Computed values

Experiment gives ZnCu2Sr2O2Se2 (I4/mmm) a band gap of 2.16 eV (powder, diffuse reflectance). Within DFT (LDA), ZnCu<sub>2</sub>Sr<sub>2</sub>O<sub>2</sub>Se<sub>2</sub> (I4/mmm, #139) is found to have a theoretical smallest valence-to-conduction band gap at the same k-point of 0.565 eV.
In experiments on GaF3 (R-3c), the band gap is 9.8 eV. Within hybrid DFT (HSE06), rhombohedral GaF<sub>3</sub> is found to have a theoretical smallest valence-to-conduction band gap at the same k-point of 7.510 eV.